r²SCAN run on ScVO4 in P2/c, -0.8% uniaxial strain along [010] finished: energy relative to the unstrained cell = 0.280 meV/atom, uniaxial stress, positive in tension = -1.068 GPa
PBEsol run on ordered ZnS0.4Se0.6 in Imm2, uniaxial [010] strain of +1.2% finished: lowest optical phonon at the zone centre (negative if imaginary) = 55.77 cm⁻¹, mean electronic relative permittivity = 6.885, long-wavelength refractive index (mean over directions) = 2.624
optB88-vdW run on PdSnSeS2 in C2/m finished: hole mass (harmonic mean over directions) = 1.241 m_e, highest zone-centre vibration of the computed cell = 340.1 cm⁻¹
r²SCAN run on Pd4CuGaAs in P4/mmm finished: formation energy = -0.4 eV per atom
r²SCAN run on MgBiAsO4 in Cm finished: highest zone-centre vibration of the computed cell = 689.9 cm⁻¹
r²SCAN+rVV10 run on Ag2WS4 in I-42m, uniaxial [100] strain of +1% finished: lattice constant c = 9.539 Å, density = 5.210 g/cm³, mean distance to the nearest neighbour = 2.319 Å, shortest distance from S to its first shell of neighbours = 2.237 Å, longest distance from S to its first shell of neighbours = 2.531 Å, mean transverse strain = -0.340 %
LDA (VWN) run on LuCuSi in P63mc, +3% biaxial strain in the (0001) plane, other dimensions held finished: density of states within about 0.2 eV of the Fermi level = 0.189 states/eV per atom
LAK run on NiCoS2 in P-4m2 (remark: not the ground state) finished: density of states within about 0.2 eV of the Fermi level = 0.629 states/eV per atom, mean Fermi velocity = 3.273 10⁵ m/s, spin polarisation near the Fermi level = 51.32 %, largest spin moment on one atom = 1.947 μB
PBEsol+U run on MgVCl6 in R-3 finished: density of states within about 0.2 eV of the Fermi level = 0.496 states/eV per atom, spin polarisation near the Fermi level = 100 %, largest spin moment on one atom = 1.305 μB
r²SCAN+rVV10 run on TiZrPbSe6 in R3 finished: calculated band gap = 0.0 eV
B3LYP run on Al2NP in Pmc21, -4.5% uniaxial strain along [010] finished: calculated smallest direct gap = 2.419 eV
PBEsol run on YGaCO in R-3m finished: volume = 13 Å³ per atom
HSE06 run on Rh3PtAl4 in Pmmm finished: volume = 13 Å³ per atom
SCAN+rVV10 run on Sr6ZrO8 in Fm-3m finished: electron effective mass = 0.53 electron masses
r²SCAN+D3(BJ) run on Pt2Al3 in P-3m1 finished: volume = 16 Å³ per atom
SCAN run on La3ScS in Pm-3m finished: formation energy = -0.8 eV per atom
r²SCAN+SOC run on SrCu5 in F-43m finished: formation energy = 0.1 eV per atom
PBEsol on HSE06 bands with spin–orbit coupling run on wurtzite CdSe in P63mc, -1% uniaxial strain along [1-100] finished: electron mobility at 300 K (mean over directions) = 733.7 cm²/(V s), electron mobility at 300 K (along the stress) = 733.9 cm²/(V s), electron mobility at 300 K (across the stress, on average) = 733.6 cm²/(V s), hole mobility at 300 K (mean over directions) = 43.28 cm²/(V s), hole mobility at 300 K (along the stress) = 60.29 cm²/(V s), hole mobility at 300 K (across the stress, on average) = 34.78 cm²/(V s); vs experiment: unstrained CdSe (P63mc): electron mobility 650 cm²/(V s) (298 K), hole mobility 40 cm²/(V s) (300 K, Hall mobility, Hall effect)
r²SCAN run on AgAuCuNbTe4 in P222 finished: hole mass (harmonic mean over directions) = 0.434 m_e
HSE06 run on K2GaF5 in P4/mmm finished: electron effective mass = 0.58 electron masses
LAK run on Zr2NbN3 in P-3m1 finished: density of states within about 0.2 eV of the Fermi level = 0.347 states/eV per atom
PBEsol run on NaSr2InBr6 in R3 finished: mean electronic relative permittivity = 3.365, long-wavelength refractive index (mean over directions) = 1.834, birefringence (extraordinary less ordinary index) = -0.025
PBEsol run on Sr2AlNbO6 in Fm-3m finished: formation energy = -3.1 eV per atom
PET-MAD-S 1.6 (machine-learned potential) run on Ag2PbGeS2Se2 in C2 finished: shear modulus (Hill average) = 12.07 GPa, Young's modulus (Hill average) = 32.33 GPa, Poisson's ratio (Hill average) = 0.339, longitudinal speed of sound in a polycrystal = 2.860 km/s, transverse speed of sound in a polycrystal = 1.410 km/s, elastic Debye temperature = 162.2 K